First-principles data

Formula; Space group; Theory; E_form [eV/atom]; expt.
tetragonal Ag₂BaO₂; #141; HSE06; -1.13; -
Sr4Se3; Pm-3m; r²SCAN; -1.97; -
hexagonal Sn₃Mg₂O₈; #186; HSE06; -1.98; -
monoclinic Au₅Ba₇; #12; r²SCAN; -0.67; -
C14 Mn₂Nb; -; r²SCAN; -0.06; formation enthalpy = -45.04 kJ/mol (C14 Laves, MgZn2-type, 298 K, drop isoperibolic calorimetry in Ni bath)
orthorhombic In₂BaTe₄; #66; r²SCAN; -0.98; -
Mn2Ge3O8; P4332; r2SCAN+U; -1.96; -
Ba5Nb4O15; P-3m1; r²SCAN; -3.21; -
orthorhombic Ti₇Ge₃O₂₀; #65; r²SCAN; -2.85; -
Ca2PbGeN4; Pmn21; r²SCAN; -0.40; -
tetragonal Os₄CeB₄; #86; r²SCAN; -0.47; -
rhombohedral BiY₂Se; #166; r2SCAN+rVV10; -1.57; -